Computed values

[DFT (PBEsol)] Ge10Sn3SiC2 (Cm), +1.2% uniaxial strain along [010]: density of electronic states g(E) within roughly 0.4 eV on either side of the Fermi level = 0.191 states/eV per atom, elastic strain energy = 0.836 meV/atom, stress along the uniaxial loading direction (positive for tension) = 1.088 GPa
[N12] V-Ru compound VRu₃ (I4/mmm, #139): V/N = 13.3 A^3/atom
[DFT (r2SCAN)] AuCu3Sn4 (C2/m), -0.8% biaxial strain in the (100) plane: V/N = 19.5 A^3/atom
[hybrid DFT (HSE06)] Al₅As₄Sb (I4̄, #82): heat of formation = -0.56 eV atom⁻¹
[rVV10] C₂₀H₂₀F₆O₄PS₁₂ (P1̄, #2), at 0.5 GPa: lowest optical-branch frequency at the BZ center (negative for an imaginary mode) = 37.42 cm^-1
[PET-OMAD-S (machine-learned potential)] Pb4SnS4Te (I4mm): lowest optical-branch frequency at the BZ center (negative for an imaginary mode) = -67.79 cm^-1
[PET-MAD-S 1.6 (machine-learned potential)] Ni-Au-Cu-In compound Ni₂AuCuIn₈ (P422, #89), +2.25% shear deformation between [001] and [110]: elastic strain energy = 0.349 meV/atom, shear stress = 0.236 GPa
[DFT (r2SCAN)] Rb₂TiCl₅ (rubidium titanium chloride) (P4/mmm, #123): density of electronic states g(E) within roughly 0.2 eV on either side of the Fermi level = 0.303 states/eV per atom, spin polarisation of the electronic states near the Fermi level = 100 %, maximum local spin moment = 0.875 Bohr magnetons
[hybrid DFT (HSE06)] K₂AgAuO₂ (potassium silver gold oxide) (C2/m, #12): calculated energy band gap = 2.81 eV
[r2SCANh] C₁₄H₁₀ (P2₁, #4), at 1 GPa: calculated energy band gap = 3.43 eV
[PET-MAD-S 1.6 (machine-learned potential)] Al₅As₂Sb₃ (R3m, #160): lowest optical-branch frequency at the BZ center (negative for an imaginary mode) = 40.82 cm^-1
[SevenNet-l3i5 (machine-learned potential)] Gd-Sc-Cu compound GdScCu₄ (P2₁/m, #11): heat of formation = -0.24 eV atom⁻¹
[MACE-MPA-0 (machine-learned potential)] Ba2CuFeO3S (P4/nmm): V/N = 16.9 A^3/atom
[SCAN] NbLi₃S₂Se₂ (Cmm2, #35), (100) in-plane biaxial strain of -1.6% (remark: doubtful): directionally averaged hole effective mass (harmonic mean) = 1.880 m₀
[hybrid DFT (HSE06)] SnHg₃Se₄ (tin mercury selenide) (I4̄2m, #121): V/N = 31.6 A^3/atom
[MS-PBEl] Ti-Nb-Pt-Al compound TiNb₂Pt₄Al (R3̄m, #166): heat of formation = -0.73 eV atom⁻¹
[hybrid DFT (HSE06)] TiMnIrRu (P-43m): calculated energy band gap = 0.00 eV
[SevenNet-0 (machine-learned potential)] MgRuCo₂C (magnesium ruthenium cobalt carbide) (P4/mmm, #123): G_H = 44.94 GPa, Young's modulus E in the Hill approximation = 123.6 GPa, second-order elastic constant C11 = 239.8 GPa, second-order elastic constant C12 = 145.0 GPa, second-order elastic constant C13 = 99.50 GPa, second-order elastic constant C33 = 325.2 GPa
[HSE06+D3] C₇H₁₆F₃NO₃S (P1̄, #2), at 2 GPa: V/N = 8.3 A^3/atom [experiment: C7H16F3NO3S (P-1) at ambient pressure: volume = 10.01 Å³/atom (173 K, diffraction)]
[r2SCAN+rVV10] Mg₂Ge₅ZnO₈ (P4mm, #99), at 1 GPa: ΔV/V = -2.558 %
[SevenNet-0 (machine-learned potential)] Ru-Rh compound Ru₅Rh (C2/m, #12), (001) in-plane biaxial strain of +2.4%: V/N = 14.2 A^3/atom
[rVV10] PdSe₂Br₆ (P1̄, #2): bulk modulus K = 16 GPa
[HSE06@PBE] Ba₂CdN₂ (barium cadmium nitride) (I4/mmm, #139): calculated energy band gap = 1.14 eV
[PET-OMat-S (machine-learned potential)] Na₃Ag₃As₂ (sodium silver arsenide) (R3̄m, #166): G_H = 9.64 GPa, Young's modulus E in the Hill approximation = 26.09 GPa, second-order elastic constant C11 = 51.15 GPa, second-order elastic constant C12 = 17.49 GPa, second-order elastic constant C13 = 19.61 GPa, second-order elastic constant C33 = 50.36 GPa